L10 FeNi, +1% biaxial strain in the (001) plane | PET-OMat-S (machine-learned potential) | volume 11.3 Å3/atom; vs experimental value: unstrained FeNi (P4/mmm): volume 11.49 Å³/atom (diffraction)
BiSbSe2Te in R3m | hybrid DFT (HSE06) | calculated VBM–CBM gap 0.69 eV; vs experimental value: BiSbSe2Te (alloy, R-3m): band gap 0.16 eV (300 K, onset of infrared transmittance)
Pd2SiGe in No. 26 | DFT (PBEsol) | ΔH_f -0.55 eV atom⁻¹
Li2WO4 in Fd-3m, +1.2% biaxial strain in the (001) plane | SevenNet-l3i5 (machine-learned potential) | energy difference ΔE with respect to the unstrained lattice 0.901 meV per atom | avg. in-plane stress (+ = tension) 1.036 GPa